First-principles data

- paraelectric lithium niobate in R-3c: PET-OMAD-S (machine-learned potential) volume 10.6 Å³/atom; vs expt.: volume = 10.29 Å³/atom (diffraction)
- GaVCGe in P3m1: MACE-MPA-0 (machine-learned potential) volume 15.4 Å³/atom
- ordered Hf0.75Zr0.25S2 in C2/m, uniaxial [001] strain of -0.8%: PBE+D3(BJ) volume 21.5 Å³/atom
- GeHfO4 in P63mc: SevenNet-0+D3(BJ) (machine-learned potential) volume 25.5 Å³/atom; vs expt.: GeHfO4 (I41/a): volume = 10.34 Å³/atom (diffraction)
- Ruddlesden-Popper Sr2MoO4, external pressure of 6 GPa: LAK volume 13.9 Å³/atom
- TeSe in P4/mmm, uniaxial [110] strain of -1.5%: PBEsol volume 26.1 Å³/atom
- In2AlPSb2 in P3m1: PBEsol volume 29.6 Å³/atom
- TiTaCSi in R3m: MACE-MPA-0 (machine-learned potential) volume 13.5 Å³/atom
- Sn2ZrTiO6 in P4/mmm: SevenNet-l3i5 (machine-learned potential) volume 13.5 Å³/atom
- ordered SnS0.5Se0.5 in Pmn2_1: rev-vdW-DF2 volume 26.0 Å³/atom
- TiVO4 in Cmmm, uniaxial [001] strain of +1%: PET-OMat-S (machine-learned potential) volume 10.5 Å³/atom
- SnSb7 in R3m, uniaxial [11-20] strain of -0.5%: LDA volume 29.2 Å³/atom
- CoNiAu2Sn4 in C2/m, -3% biaxial strain in the (001) plane: r2SCAN volume 19.0 Å³/atom
- Fe3CoMn3 in Cm, +0.5% biaxial strain parallel to (100): MEAM (force field) volume 11.9 Å³/atom
- HfZrNbN3 in I4mm, -0.8% biaxial strain in the (001) plane: PET-MAD-S 1.6 (machine-learned potential) volume 11.4 Å³/atom
- double perovskite barium magnesium tungstate in Fm-3m, uniaxial [001] strain of -4.5%: SCAN volume 13.1 Å³/atom; vs expt.: unstrained Ba2MgWO6 (Fm-3m): volume = 13.35 Å³/atom (diffraction)
- Hf2Au in I4/mmm: LDA volume 19.1 Å³/atom; vs expt.: volume = 20.19 Å³/atom (diffraction)
- O3-potassium chromium disulfide: PBEsol volume 19.6 Å³/atom; vs expt.: volume = 19.99 Å³/atom (diffraction)
- antiperovskite Ni3ZnN: PBE volume 10.7 Å³/atom
- ordered HfS0.5Se1.5 in P3m1: PBE+D3(BJ) volume 23.5 Å³/atom
- NiSi2 (nickel disilicide) in P-3m1: MACE-MPA-0 (machine-learned potential) volume 12.8 Å³/atom; vs expt.: NiSi2 (Fm-3m): volume = 13.17 Å³/atom (diffraction)
- SrLaFe3O7 in Cmm2: PBE+U volume 15.2 Å³/atom
- Sr2ZrTiO6 in Amm2, external pressure of 2 GPa: rigid-ion Morse (force field) (remark: doubtful) volume 13.2 Å³/atom
- ThCr2Si2-type LaPd2As2, -1% biaxial strain parallel to (001): PET-OMAD-S (machine-learned potential) volume 18.9 Å³/atom